1. rhombohedral Ge₃PbTe₄ (#166): HSE06 computed bandgap energy 0.74 eV
2. orthorhombic AlNbO₄ (#63): HSE06 computed bandgap energy 5.32 eV
3. tetragonal Al₅Co₄Pt (#83): PBEsol computed bandgap energy 0.00 eV
4. tetragonal AlMn (#123), ++− spin pattern: HSE06 computed bandgap energy 0.00 eV
5. moganite (SiO2) (C2/c), +4.5% shear strain between [010] and [001]: HSE06 computed bandgap energy 7.78 eV; vs experimental value: unstrained SiO2 (phase not stated): band gap = 9.0 eV (300 K)
6. hexagonal BaCaHP (#186): evGW0@PBEsol computed bandgap energy 2.88 eV
7. cubic AlFe (#221), +1.6% (111) biaxial strain: PBEsol+DMFT computed bandgap energy 0.00 eV; vs experimental value: unstrained AlFe (Pm-3m): band gap = 0 eV (metallic, no gap)
8. tetragonal B₂CdO₄ (#87), -3.6% uniaxial deformation along [001]: TASK computed bandgap energy 4.27 eV